Calculations on a (100)-oriented surface of MoGe₂ (Pnma, No. 62) (6.3-Å-thick slab) with PBEsol yield a surface energy of 2.0 J/m2.

With HSE06@PBE, we obtain for Rb₂PdC₂ (P3̄m1, No. 164) a theoretical band gap of 2.5 eV. Measurements on Rb2PdC2 (P-3m1) find an optical gap of 2.77 eV (at the absorption edge's inflection point, at an unstated temperature, by diffuse reflectance, on a powder).

With r2SCAN, we obtain for an In_Sn center in A15 Nb₃Sn (Pm3̄n, No. 223) (substituted fraction x = 1/8) a lattice constant a of 5.302 Å, a mean distance from the doped site to its 12 nearest neighbours of 2.975 Å and a change in volume per atom of 0.032 %.

Calculations on a (100)-oriented surface of ordered MgSn₀.₅Si₀.₅N₂ (I4̄, No. 82) (11.8-Å-thick slab) with r2SCAN (remark: doubtful: it includes the strain energy of another functional's geometry) yield a surface energy of 3.1 J/m2.